Computed values

BEEF-vdW run on V5Se4 (space group I4/m) finished: calculated band gap = 0.00 eV
DFT (PBEsol) run on Ba5AgZn4 (space group P4/mmm) finished: average volume per atom = 31.8 A^3/atom
GFN1-xTB (tight binding) run on WSe2 (space group P-6m2) (remark: doubtful: it relaxed to a cell whose proportions differ from the given one's by over 8%) finished: directionally averaged hole effective mass (harmonic mean) = 0.917 mₑ [observed: WSe2 (monolayer, P63/mmc): hole mass = 0.45 m_e (monolayer, temperature dependence of Shubnikov-de Haas oscillation amplitude)]
DFT-LDA run on Zn8S3Se4Te (space group P4/mmm) (remark: doubtful: it includes the strain energy of another functional's geometry) finished: ΔHf = -0.41 eV atom⁻¹